Computed values

We ran r2SCAN on a sheet of 1T-NbS2 (P-3m1) (1 layer) (remark: doubtful: it includes the strain energy of another functional's geometry) and found that its formation energy is -1.17 eV per atom.
We ran HSE06 on a 2D sheet of Mo<sub>3</sub>Se<sub>2</sub>Te<sub>6</sub>W (remark: doubtful: it includes the strain energy of another functional's geometry) and found that its mixing enthalpy ΔH<sub>mix</sub> with respect to W<sub>2</sub>SeTe<sub>3</sub> and Mo<sub>2</sub>SeTe<sub>3</sub> in the same 2D structure is 0.031 meV atom⁻¹.
When a neutral As-on-Al antisite (site 1 of 3) in Ga3Al3P4As2 (Pmm2) (24-atom cell) is calculated with PBE, the average outward relaxation of the first-neighbor shell around the defect is 0.131 angstrom and the largest displacement of a host atom is 0.137 angstrom.
When a 2D sheet of SSeW (C2/m) (3 monolayers) is calculated with PBE+D3(BJ), the ionization potential is 4.93 eV.
When the (001) surface plane of B1 CNb (film 17.7 angstroms in thickness) is calculated with PBE, the calculated electronic band gap is 0.00 eV. In experiments on bulk CNb (Fm-3m), the band gap is 0 eV (a metal, no gap).
When a neutral Sc vacancy in rock-salt ScN (Fm-3m) (32-atom cell, N-rich) is calculated with PBE, the formation energy is 5.30 eV.
We ran r2SCAN on Co<sub>3</sub>S<sub>4</sub> (I4<sub>1</sub>/amd) and found that its density of states within about 0.4 eV of the Fermi energy is 0.599 states/eV per atom.
We ran PBEsol on Ba<sub>4</sub>Ge<sub>3</sub>In<sub>2</sub>Mg<sub>2</sub>Si (Fmm2) and found that its mean Si–neighbor distance (3 nearest neighbors) is 2.608 angstrom.
We ran LDA on the (010) surface plane of Al<sub>6</sub>As<sub>4</sub>PSb (Cm) (film 12.3 angstroms in thickness) and found that its electron affinity χ is 4.42 eV.
When the (10-10) surface of MoNbAs2 (P-3m1) (5.8 Å film) is calculated with PBE, the surface energy σ is 1.18 J m-2.
We ran HSE06@PBE on S<sub>2</sub>Sn (Fd-3m) and found that its calculated electronic band gap is 2.02 eV. In the lab, S2Sn (P-3m1) shows a band gap of 2.28 eV (single crystal, p-type, halogen-free vapor transport, 5% excess sulfur).
We ran r2SCAN on the (11-20) surface plane of N<sub>2</sub>TaW (P-6m2) (film 5.8 angstroms in thickness) and found that its E<sub>vac</sub> − E<sub>F</sub> is 4.61 eV.
We ran vdW-DF-cx on a neutral Te-on-Se antisite in NbWSe2Te2 (P-6m2) (24-atom cell) (remark: doubtful) and found that its density of states within about 0.4 eV of the Fermi energy is 0.492 states/eV per atom.
When the (110) surface plane of chalcopyrite AgAlSe<sub>2</sub> (I-42d) (film 10.7 angstroms in thickness) is calculated with r2SCAN, the electron affinity χ is 3.90 eV.
When a niobium substitutional on tungsten (next to 4 Mo and 4 W) in Mo<sub>2</sub>Ta<sub>2</sub>W<sub>3</sub> (Fmm2) (doped with 16.7% niobium) is calculated with WC, the density of states within about 0.4 eV of the Fermi energy is 0.554 states/eV per atom.
When B8N4As3P (R3m) is calculated with SevenNet-0 (machine-learned potential) (remark: doubtful: it relaxed to a cell whose proportions differ from the given one's by over 8%), the C44 is 102.5 GPa, the frequency of the highest optical mode at Γ in the computed cell is 1211 cm⁻¹ and the E<sub>mix</sub> (ref. B<sub>2</sub>NP and B<sub>2</sub>NAs, both R3m) is -1.053 meV atom⁻¹.
When a neutral native indium interstitial in Al<sub>2</sub>GaInSe<sub>6</sub> (R3) (supercell of 30 atoms) is calculated with PBE+D3(BJ) (remark: doubtful), the total spin magnetic moment of the cell is 0.000 Bohr magnetons and the maximum site-projected spin moment is 0.000 Bohr magnetons.
When alpha-PbO2-type SnO2 (Pbcn) is calculated with SevenNet-0 (machine-learned potential), the mean atomic volume is 12.4 Å3/atom. Measurements on SnO2 (P42/mnm) find a volume of 11.91 Å³/atom (diffraction).
We ran MACE-MPA-0 (machine-learned potential) on the (100) surface plane of As<sub>2</sub>In<sub>3</sub>N (Imm2) (film 8.1 angstroms in thickness) and found that its surface energy σ is 0.42 J m-2.
When the (100) surface plane of CoCuO<sub>4</sub> (Cmmm) (film 6.0 angstroms in thickness) is calculated with revPBE (remark: doubtful: it includes the strain energy of another functional's geometry), the surface energy σ is 0.63 J m-2.
When the (11-20) surface plane of Al<sub>4</sub>GaPSb<sub>4</sub> (R3m) (film 4.3 angstroms in thickness) is calculated with PBE, the electron affinity χ is 3.48 eV.
When the (11-20) surface plane of α-GaLiO<sub>2</sub> (film 5.8 angstroms in thickness) is calculated with WC, the ionization potential is 6.02 eV.
When a fluorine substitutional on oxygen (site 3 of 4) in monoclinic CsHO<sub>4</sub>S (sublattice concentration 1/16) is calculated with mBJ, the total spin magnetic moment of the cell is 1 Bohr magnetons and the maximum site-projected spin moment is 0.335 Bohr magnetons.
When the (010) surface of Sc3AlN4 (C2/m) (6.2 Å film) is calculated with PBEsol (remark: doubtful: the cells may differ in a second way, such as a distortion that only some of them made, so their differences needn't come from the stated change), the calculated electronic band gap is 0.98 eV.